Computed values

Formula  Space group  Method  Result  observed
Ba2AuBi  I4/mmm  HSE06  calculated band-gap energy 0.3 eV  -
Pb2CrWO6  I4mm  r²SCAN+U  E$_{form}$ -1.9 eV per atom  -
OsSi$_4$As$_3$P  P1  r²SCAN  E$_{form}$ -0.2 eV per atom  -
Lu$_3$YO$_6$  P2$_1$/m  HSE06  calculated band-gap energy 4.3 eV  -
Na$_2$O$_2$  Fddd  r²SCAN  atomic volume 11 Å^3/atom  Na2O2 (P-62m): volume = 12.40 Å³/atom (diffraction)
La$_2$ZnO$_4$  Cmce  HSE06  calculated band-gap energy 3.3 eV  -
Tl$_2$AgSbSe$_3$  P2$_1$3  r²SCAN+rVV10  net magnetic moment μ 0.0 μB/atom  -
Li$_2$Pt  P6/mmm  HSE06  atomic volume 13 Å^3/atom  volume = 13.52 Å³/atom (diffraction)